Simulation summary

When Na3Pa2TaN6 (C2/m) is calculated with HSE06, the theoretical direct band gap is 2.75 eV, the theoretical energy gap including spin-orbit interaction is 2.41 eV and the theoretical direct band gap with SOC is 2.67 eV. When LiAmTi2O6 (Pmc2_1) is calculated with HSE06, the theoretical direct band gap is 3.21 eV. When K2YGaCl6 (R3) is calculated with HSE06, the theoretical direct band gap is 4.71 eV and the theoretical energy gap including spin-orbit interaction is 4.65 eV. We ran r2SCAN+rVV10 on CsBeSbTe3 (P21/m) and found that its theoretical direct band gap is 1.54 eV and its theoretical energy gap including spin-orbit interaction is 1.19 eV. When CuTaPS5 (P-1) is calculated with HSE06, the theoretical direct band gap is 1.06 eV, the theoretical energy gap including spin-orbit interaction is 1.05 eV and the theoretical direct band gap with SOC is 1.05 eV. We ran HSE06 on NaSn2F5 (P4_2/nbc) and found that its theoretical direct band gap is 4.47 eV, its theoretical energy gap including spin-orbit interaction is 4.46 eV and its theoretical direct band gap with SOC is 4.46 eV. We ran HSE06 on CsRuOsO6 (Imma) and found that its theoretical direct band gap is 0.47 eV. When Na3GdI3Br3 (R3) is calculated with r2SCAN+rVV10, the theoretical direct band gap is 2.60 eV and the theoretical energy gap including spin-orbit interaction is 2.06 eV. We ran HSE06 on CaAgP (Pnma) and found that its theoretical direct band gap is 0.88 eV and its theoretical energy gap including spin-orbit interaction is 0.87 eV. When GeV4S8 (I-4m2) is calculated with HSE06, the theoretical direct band gap is 1.05 eV. In experiments on GeV4S8 (cubic lacunar spinel, F-43m), the band gap is 0.35 eV (single crystal, 300 K, infrared reflectivity). We ran HSE06 on Ag4ScF7 (C2/m) and found that its theoretical direct band gap is 2.72 eV and its theoretical energy gap including spin-orbit interaction is 2.57 eV. When K2AgMgF6 (P4/mmm) is calculated with HSE06, the theoretical direct band gap is 2.00 eV.